Calculated properties

According to PBE0@PBE, FeSi-type RuSi in P2_13 (-0.75% biaxial strain in the (110) plane) (remark: doubtful: the step to a band edge, which was taken from another method's bands, may not hold here) has a computed band-gap energy of 0.9 eV. When unstrained RuSi (P213) is measured, the band gap is 0.26 eV (electrical transport).
At the SCAN level, Ti2SiGe in Pmma (+2% biaxial strain in the (010) plane, other dimensions held) shows a computed band-gap energy of 0.0 eV.
At the RPBE level, NbN in Fm-3m shows a computed band-gap energy of 0.0 eV. As measured, it has a band gap of 0 eV (δ, cubic, a metal, no gap).
According to HSE06@PBE, 2H-MoTe2 (-2% biaxial strain in the (0001) plane) has a computed band-gap energy of 1.0 eV. Measurements on unstrained MoTe2 (P63/mmc) find a band gap of 1.0 eV (indirect, bulk).
At the AM05 level, Al2InGaO6 (aluminum indium gallium oxide) in R3 shows a computed band-gap energy of 3.1 eV.
At the HSE level, K2Li8TaNbO10 in P1 shows a computed band-gap energy of 5.7 eV.
According to HSE06@PBE, Ga2Te5 in I4/m has a computed band-gap energy of 1.2 eV. Measurements on Ga2Te5 (I4/m) find a smallest direct gap of 1.36 eV (film, optical absorption corrected for scattering).
According to HSE06@PBE, Cd5ZnSSe5 in Pm (+3.6% uniaxial strain along [010], other dimensions held) has a computed band-gap energy of 1.2 eV.
At the HSE06@PBE level, In4Ga4SSe7 in P3m1 (-0.75% biaxial strain in the (0001) plane) shows a computed band-gap energy of 1.3 eV.
At the PBE0 level, Ge3Sn in P-3m1 (+1.6% biaxial strain in the (0001) plane, other dimensions held) (remark: doubtful: the step to a band edge, which was taken from another method's bands, may not hold here) shows a computed band-gap energy of 0.5 eV.
According to HSE, wurtzite BeO in P63mc (+1.12% shear strain between [0001] and [11-20]) has a computed band-gap energy of 9.5 eV. As measured, unstrained BeO (wurtzite, P63mc) has a band gap of 10.6 eV.
At the r²SCAN level, Zn2SnSiO6 in R3 (+3% biaxial strain in the (11-20) plane, other dimensions held) shows a computed band-gap energy of 2.2 eV.
According to HSE, cubic PbZrO3 in Pm-3m has a computed band-gap energy of 3.5 eV.
At the HSE level, tetragonal perovskite PbTiO3 (+3% uniaxial strain along [100], other dimensions held) shows a computed band-gap energy of 3.3 eV.
According to LDA (VWN), the Ag-Cu-Co-Sn compound AgCuCoSn in F-43m has a computed band-gap energy of 0.0 eV.
At the r²SCAN level, Zr3Si3N8 in R3 shows a computed band-gap energy of 2.9 eV.
According to LDA, ZrTa2IrCo8 in Cm has a computed band-gap energy of 0.0 eV.
According to RPBE, ScAlO3 (scandium aluminum oxide) in R3c has a computed band-gap energy of 4.8 eV.
According to AM05, cubic SrNbO3 (+2.4% biaxial strain in the (001) plane) has a computed band-gap energy of 0.0 eV.
At the r²SCAN level, Hf4ZrN5 (hafnium zirconium nitride) in I4/mmm (+2% biaxial strain in the (001) plane, other dimensions held) shows a computed band-gap energy of 0.0 eV.
At the GGA-PBE level, TiGe (titanium germanide) in P6_3/mmc (on the lattice of SnGe) shows a computed band-gap energy of 0.0 eV.
According to GGA-PBEsol, Ge3C5 in P-43m (on the lattice of Si3C5) has a computed band-gap energy of 1.5 eV.
At the HSE06@PBE level, AlBN2 in R3m (+1% biaxial strain in the (0001) plane) shows a computed band-gap energy of 4.6 eV.
According to r²SCAN, Ni3Fe in Pmmn has a computed band-gap energy of 0.0 eV.
According to rev-vdW-DF2, a 2D sheet of SbOBr has a computed band-gap energy of 1.8 eV.
At the GFN1-xTB (tight binding) level, a 2D sheet of TiSSe (remark: doubtful: so small a gap may close between the k-points) shows a computed band-gap energy of 0.1 eV.
According to HSE06@PBE, MgZnSe2 in P3m1 (+2.25% uniaxial strain along [0001], other dimensions held) has a computed band-gap energy of 2.5 eV.
At the GGA-PBEsol level, YGaAl2O6 (yttrium gallium aluminum oxide) in R3 (R3 order with 100% unlike pairs) shows a computed band-gap energy of 4.0 eV.
According to LDA, 21R-SiC has a computed band-gap energy of 1.9 eV. When SiC (R3m) is measured, the band gap is 2.86 eV (21R, exciton energy gap, at 4.2 or 6 K).
According to r²SCAN, AgAlSeS in I2_12_12_1 (-1% biaxial strain in the (001) plane) has a computed band-gap energy of 2.1 eV.
According to HSE06@PBE, antifluorite Be2C (-0.75% uniaxial strain along [111]) has a computed band-gap energy of 1.9 eV.
At the HSE06@PBE level, Ca3WO6 (calcium tungsten oxide) in P2_1/c (+0.8% biaxial strain in the (001) plane) shows a computed band-gap energy of 4.9 eV. Measurements on unstrained Ca3WO6 (P21/c) find a band gap of 3.6 eV (powder, diffuse reflectance).